Crystal, Space group, Case, lab value, Method, Remark, Result
TiTa4, "R-3m, No. 166", (0001) in-plane biaxial strain of -3.6%, -, r²SCAN, -, density of states within about 0.2 eV of the Fermi energy 1.481 states/eV per atom; total energy per atom referenced to zero strain 43.47 meV per atom; avg. in-plane stress (+ = tension) -10.80 GPa
SrPbCdO2Br2, "Cm, No. 8", -, -, SevenNet-l3i5 (machine-learned potential), -, formation enthalpy -1.62 eV/atom
BaIrPdO6, "P312, No. 149", -, -, MACE-MPA-0 (machine-learned potential), -, bulk modulus 85 GPa
Ba4BiP3O10, P1, -, -, LMBJ, -, calculated smallest valence-to-conduction band gap at the same k-point 3.703 eV
CeCoGe3, "I4mm, No. 107", -, volume = 18.34 Å³/atom (diffraction), PET-OMat-S (machine-learned potential), -, V/N 18.3 A^3/atom
SrCa2As2, "P-3m1, No. 164", (0001) in-plane biaxial strain of -2.4%, -, r²SCANh, -, calculated energy band gap 2.52 eV
NiAlAs, "F-43m, No. 216", -, -, HSE, without LO-TO splitting, highest-frequency Γ mode without LO–TO splitting 276 cm⁻¹
Rb3ClI2, P-3m1, -, -, HSE, -, formation enthalpy -1.81 eV/atom
TlClBr2, "P1, No. 1", -, -, rVV10, -, softest optical mode frequency at q = 0 (negative if unstable) 31.99 cm⁻¹
Ge2Si, "P3m1, No. 156", (0001) in-plane biaxial strain of -0.75%, -, HSE, -, calculated smallest valence-to-conduction band gap at the same k-point 1.628 eV
Ba2Sc2AsP, "Imma, No. 74", -, -, r²SCAN+SOC, -, density of states within about 0.4 eV of the Fermi energy 0.878 states/eV per atom; mixing energy relative to BaScAs and BaScP in the P4/nmm structure 1.922 meV per atom
YRhPtAu, Pmmm, -, -, GGA-PBEsol, -, bulk modulus 171 GPa
Ag3AuTe2, R32, -, -, PET-OMat-S (machine-learned potential), -, softest optical mode frequency at q = 0 (negative if unstable) 24.27 cm⁻¹
LaSeBr, "P4/nmm, No. 129", -, -, LDA, -, formation enthalpy -2.13 eV/atom
tetragonal lead(II) titanate, "P4mm, No. 99", strained +4.5% in shear between [110] and [001], -, HSE, -, calculated energy band gap 3.22 eV
HfSnS4, "P-3m1, No. 164", (0001) in-plane biaxial strain of +1%, -, r²SCAN+D3(BJ), -, calculated smallest valence-to-conduction band gap at the same k-point 2.093 eV